monoclinic CuPtS4 (space group C2/c, #15) by r2SCAN+rVV10 => modulus of rigidity 18.8 GPa, Young's modulus E 46.6 GPa, lateral contraction ratio ν 0.24, mass per unit volume 4.93 g/cm³, bulk modulus −V(∂P/∂V) 8.1 GPa, elastic anisotropy index Aᵁ 32
cubic La2ZnIn (space group Fm-3m, #225) by r2SCAN meta-GGA => modulus of rigidity 20.2 GPa, Young's modulus E 53.2 GPa, lateral contraction ratio ν 0.32, mass per unit volume 6.50 g/cm³, bulk modulus −V(∂P/∂V) 48.5 GPa, elastic anisotropy index Aᵁ 1.7
orthorhombic C3H6ClN3O4 (space group Cmc21, #36) by r2SCAN+rVV10 => modulus of rigidity 10.3 GPa, Young's modulus E 26.3 GPa, lateral contraction ratio ν 0.28, mass per unit volume 1.85 g/cm³, bulk modulus −V(∂P/∂V) 19.8 GPa, elastic anisotropy index Aᵁ 0.24
orthorhombic Y2AuGa (space group Amm2, #38) by r2SCAN meta-GGA => modulus of rigidity 39.1 GPa, Young's modulus E 101 GPa, lateral contraction ratio ν 0.29, mass per unit volume 7.74 g/cm³, bulk modulus −V(∂P/∂V) 80.0 GPa, elastic anisotropy index Aᵁ 1.1
orthorhombic La3Ga3Si (space group Imm2, #44) by r2SCAN meta-GGA => modulus of rigidity 41.8 GPa, Young's modulus E 102 GPa, lateral contraction ratio ν 0.22, mass per unit volume 6.01 g/cm³, bulk modulus −V(∂P/∂V) 59.7 GPa, elastic anisotropy index Aᵁ 0.16
tetragonal BaNi2AsP (space group I4mm, #107) by r2SCAN meta-GGA => modulus of rigidity 35.4 GPa, Young's modulus E 91.8 GPa, lateral contraction ratio ν 0.30, mass per unit volume 6.24 g/cm³, bulk modulus −V(∂P/∂V) 75.8 GPa, elastic anisotropy index Aᵁ 1.1
tetragonal Ca2Pt4ZnAl3 (space group P-4m2, #115) by r2SCAN meta-GGA => modulus of rigidity 33.1 GPa, Young's modulus E 90.8 GPa, lateral contraction ratio ν 0.37, mass per unit volume 9.07 g/cm³, bulk modulus −V(∂P/∂V) 117 GPa, elastic anisotropy index Aᵁ 0.45
tetragonal V2MnRu5 (space group I4/mmm, #139) by r2SCAN meta-GGA => modulus of rigidity 84.1 GPa, Young's modulus E 227 GPa, lateral contraction ratio ν 0.35, mass per unit volume 10.2 g/cm³, bulk modulus −V(∂P/∂V) 249 GPa, elastic anisotropy index Aᵁ 3.6
tetragonal Ag2MgSnTe4 (space group I-42m, #121) by r2SCAN+rVV10 => modulus of rigidity 12.2 GPa, Young's modulus E 33.3 GPa, lateral contraction ratio ν 0.37, mass per unit volume 5.46 g/cm³, bulk modulus −V(∂P/∂V) 42.8 GPa, elastic anisotropy index Aᵁ 1.1
trigonal LaYAu2Ga2 (space group P-3m1, #164) by r2SCAN meta-GGA => modulus of rigidity 45.7 GPa, Young's modulus E 117 GPa, lateral contraction ratio ν 0.28, mass per unit volume 9.45 g/cm³, bulk modulus −V(∂P/∂V) 86.9 GPa, elastic anisotropy index Aᵁ 0.41
triclinic C6H12CaN4O9S2 (space group P-1, #2) by r2SCAN+rVV10 => modulus of rigidity 12.1 GPa, Young's modulus E 32.1 GPa, lateral contraction ratio ν 0.33, mass per unit volume 1.97 g/cm³, bulk modulus −V(∂P/∂V) 28.0 GPa, elastic anisotropy index Aᵁ 2.5
Hf2CoNiIr2Al2 (space group P-4m2) by r2SCAN meta-GGA => modulus of rigidity 73.3 GPa, Young's modulus E 196 GPa, lateral contraction ratio ν 0.34, mass per unit volume 12.8 g/cm³, bulk modulus −V(∂P/∂V) 199 GPa, elastic anisotropy index Aᵁ 0.79
Sr5SnSi2 (space group I4/mcm) by r2SCAN meta-GGA => modulus of rigidity 24.9 GPa, Young's modulus E 59.8 GPa, lateral contraction ratio ν 0.20, mass per unit volume 3.73 g/cm³, bulk modulus −V(∂P/∂V) 33.1 GPa, elastic anisotropy index Aᵁ 0.28
monoclinic Ca4Mg3Ir2 (space group C2/m, #12) by r2SCAN meta-GGA => modulus of rigidity 19.7 GPa, Young's modulus E 50.0 GPa, lateral contraction ratio ν 0.27, mass per unit volume 4.34 g/cm³, bulk modulus −V(∂P/∂V) 34.7 GPa, elastic anisotropy index Aᵁ 1.4
monoclinic bismuth disulfide (BiS2) (space group C2/m, #12) by r2SCAN+rVV10 => modulus of rigidity 12.1 GPa, Young's modulus E 31.3 GPa, lateral contraction ratio ν 0.30, mass per unit volume 5.68 g/cm³, bulk modulus −V(∂P/∂V) 23.5 GPa, elastic anisotropy index Aᵁ 2.1 [lab value: BiS2 (monoclinic high-pressure phase, C2/m): bulk modulus = 35.5 GPa (powder XRD in diamond anvil cell)]
hexagonal Ti2PdCuGa2 (space group P-6m2, #187) by r2SCAN meta-GGA => modulus of rigidity 70.8 GPa, Young's modulus E 182 GPa, lateral contraction ratio ν 0.29, mass per unit volume 7.51 g/cm³, bulk modulus −V(∂P/∂V) 140 GPa, elastic anisotropy index Aᵁ 0.23
trigonal ZnHfN2 (space group P3m1, #156) by r2SCAN meta-GGA => modulus of rigidity 93.7 GPa, Young's modulus E 243 GPa, lateral contraction ratio ν 0.30, mass per unit volume 9.37 g/cm³, bulk modulus −V(∂P/∂V) 200 GPa, elastic anisotropy index Aᵁ 0.90
BaCrN2 (space group Cmce) by r2SCAN meta-GGA => modulus of rigidity 27.0 GPa, Young's modulus E 73.5 GPa, lateral contraction ratio ν 0.36, mass per unit volume 5.56 g/cm³, bulk modulus −V(∂P/∂V) 87.6 GPa, elastic anisotropy index Aᵁ 2.7
monoclinic Sn3SbSe6 (space group P21/m, #11) by r2SCAN+rVV10 => modulus of rigidity 13.0 GPa, Young's modulus E 34.2 GPa, lateral contraction ratio ν 0.32, mass per unit volume 5.83 g/cm³, bulk modulus −V(∂P/∂V) 29.4 GPa, elastic anisotropy index Aᵁ 4.2
orthorhombic Y4SeS5 (space group Immm, #71) by r2SCAN+rVV10 => modulus of rigidity 38.2 GPa, Young's modulus E 98.2 GPa, lateral contraction ratio ν 0.29, mass per unit volume 4.03 g/cm³, bulk modulus −V(∂P/∂V) 77.0 GPa, elastic anisotropy index Aᵁ 0.48
tetragonal Y4AsSe3 (space group I4/mmm, #139) by r2SCAN meta-GGA => modulus of rigidity 45.2 GPa, Young's modulus E 115 GPa, lateral contraction ratio ν 0.27, mass per unit volume 5.75 g/cm³, bulk modulus −V(∂P/∂V) 82.5 GPa, elastic anisotropy index Aᵁ 1.7
rhombohedral CsK2Cu3As2 (space group R-3m, #166) by r2SCAN+rVV10 => modulus of rigidity 15.8 GPa, Young's modulus E 40.2 GPa, lateral contraction ratio ν 0.27, mass per unit volume 4.53 g/cm³, bulk modulus −V(∂P/∂V) 28.9 GPa, elastic anisotropy index Aᵁ 1.0
trigonal SrPdAsO6 (space group P312, #149) by r2SCAN meta-GGA => modulus of rigidity 46.9 GPa, Young's modulus E 124 GPa, lateral contraction ratio ν 0.32, mass per unit volume 5.09 g/cm³, bulk modulus −V(∂P/∂V) 105 GPa, elastic anisotropy index Aᵁ 1.2
Y2FeRh4B4 (space group Fmmm) by r2SCAN meta-GGA => modulus of rigidity 108 GPa, Young's modulus E 274 GPa, lateral contraction ratio ν 0.27, mass per unit volume 8.04 g/cm³, bulk modulus −V(∂P/∂V) 196 GPa, elastic anisotropy index Aᵁ 0.20